First-principles data

crystal & space group & system & measured & theory & result \\
\hline
cubic ZnSb$_2$ & Pa-3 & (001) surface plane, 13.1 Å thick & - & PET-OMat-S (machine-learned potential) & surface energy γ 0.23 J/m2 \\
M'-type YTaO$_4$ & - & (010) surface plane, 10.8 Å thick & - & PBEsol & surface energy γ 0.74 J/m2 \\
cubic Sn$_3$PbTe$_4$ & Pm-3m & - & - & PBE & enthalpy of formation -0.32 eV/atom \\
antifluorite Na$_2$Se & - & (110) surface plane, 19.3 Å thick & - & r²SCAN & calculated minimum direct band gap 2.628 eV \\
cubic LiPd$_2$Sn & Fm-3m & Au substituting for Li (Au$_\text{Li}$), 1 out of 8 & - & r²SCAN & a-axis lattice constant 6.319 Å; average distance from the dopant site to its 8 nearest neighbors 2.776 Å; relative variation of the volume per atom 1.171 % \\
monoclinic B$_3$AlP$_2$As$_2$ & Cm & (010) surface plane, 8.5 Å thick & - & HSE06+D3(BJ) & VBM depth below vacuum 5.55 eV \\
monoclinic Al$_2$Ga$_2$PAs$_2$Sb & Cm & - & - & GFN1-xTB (tight binding) & K$_0$ 64 GPa \\
monoclinic HfZrO$_4$ & P2$_1$/m & (010) surface plane, 7.1 Å thick & - & r2SCAN+rVV10 & calculated minimum direct band gap 4.071 eV \\
monoclinic Si$_5$Ge$_{11}$ & Pm & - & - & r2SCAN+rVV10 & enthalpy of formation 0.02 eV/atom \\
monoclinic Pt$_2$STe & P2$_1$/m & (010) surface plane, 7.5 Å thick & - & PBEsol & mean nearest-neighbour distance 2.367 Å; z$_{max}$ − z$_{min}$ of the slab's atomic positions 5.875 Å; minimum nearest-neighbour distance 2.270 Å \\
orthorhombic Hf$_2$ZrTiO$_8$ & C222 & - & - & PBE & cell volume per atom 13.6 Å³ per atom \\
orthorhombic CrAs & - & (100) surface plane, 5.6 Å thick & bulk CrAs (Pnma): band gap 0 eV (a metal, no gap) & PBEsol & calculated electronic band gap 0.00 eV \\